Calculated properties

When hcp Ir (space group P63/mmc) (-2% biaxial strain in the (0001) plane) is calculated with GFN1-xTB (tight binding), the volume is 15.2 Å³/atom. In the lab, unstrained Ir (Fm-3m) shows a volume of 14.15 Å³/atom (diffraction). We ran r²SCAN+D3(BJ)-ATM on SnTiTe4 (space group P2/m, #10) (ε_[010] = -1%, uniaxial) and found that its theoretical band gap is 0.00 eV.